Task: estimate the GFN1-xTB (tight binding) result for rhombohedral Bi<sub>3</sub>AsTe<sub>6</sub> in R3m (remark: without LO-TO splitting).
Answer: highest phonon wavenumber at q = 0 (without LO–TO splitting) 214 cm^-1

Task: estimate the DFT (PBEsol) result for monoclinic BaRu<sub>2</sub>S<sub>4</sub>O<sub>2</sub> in C2 (using the CaRu<sub>2</sub>S<sub>4</sub>O<sub>2</sub> cell parameters) (remark: without LO-TO splitting).
Answer: highest phonon wavenumber at q = 0 (without LO–TO splitting) 601 cm^-1

Task: estimate the MACE-MPA-0 (machine-learned potential) result for orthorhombic Cu<sub>3</sub>Ge (-0.5% strain applied along the [001] axis) (remark: without LO-TO splitting).
Answer: highest phonon wavenumber at q = 0 (without LO–TO splitting) 210 cm^-1

Task: estimate the PET-OMat-S (machine-learned potential) result for tetragonal La<sub>2</sub>Cr<sub>2</sub>O<sub>3</sub>Te<sub>2</sub> in I4/mmm (remark: not the ground state; without LO-TO splitting).
Answer: highest phonon wavenumber at q = 0 (without LO–TO splitting) 419 cm^-1

Task: estimate the vdW-DF3-opt2 result for orthorhombic NaCa<sub>2</sub>TaO<sub>5</sub> in Immm (remark: without LO-TO splitting).
Answer: highest phonon wavenumber at q = 0 (without LO–TO splitting) 741 cm^-1

Task: estimate the N12 result for hexagonal WSi2 in P6222 (+1.6% uniaxial strain along [11-20], other dimensions held) (remark: without LO-TO splitting).
Answer: highest phonon wavenumber at q = 0 (without LO–TO splitting) 412 cm^-1
In the lab, WSi2 (I4/mmm) shows a highest zone-centre phonon of 450 cm⁻¹ (film, Raman scattering).

Task: estimate the DFT (PBEsol) result for orthorhombic TiRu<sub>2</sub>PtAl<sub>2</sub> in Cmmm (remark: without LO-TO splitting).
Answer: highest phonon wavenumber at q = 0 (without LO–TO splitting) 352 cm^-1

Task: estimate the DFT (r2SCAN) result for trigonal ReFeNi in P3m1 (remark: not the ground state; doubtful; without LO-TO splitting).
Answer: highest phonon wavenumber at q = 0 (without LO–TO splitting) 275 cm^-1

Task: estimate the PET-OMat-S (machine-learned potential) result for LiHSe in Cc (+0.8% uniaxial strain along [001]) (remark: without LO-TO splitting).
Answer: highest phonon wavenumber at q = 0 (without LO–TO splitting) 2296 cm^-1

Task: estimate the MACE-MPA-0 (machine-learned potential) result for cubic ZrWMo<sub>2</sub> in Fm-3m (remark: without LO-TO splitting).
Answer: highest phonon wavenumber at q = 0 (without LO–TO splitting) 212 cm^-1

Q: What does PET-OMat-S (machine-learned potential) give for TiCo3Al2 in P4/mmm (remark: without LO-TO splitting)?
A: The highest phonon wavenumber at q = 0 (without LO–TO splitting) is 363 cm^-1.

Q: What does DFT (r2SCAN) give for monoclinic NaLiCdO<sub>2</sub> in C2/m (under biaxial strain of +2.25% in the (001) plane, other dimensions fixed) (remark: without LO-TO splitting)?
A: The highest phonon wavenumber at q = 0 (without LO–TO splitting) is 545 cm^-1.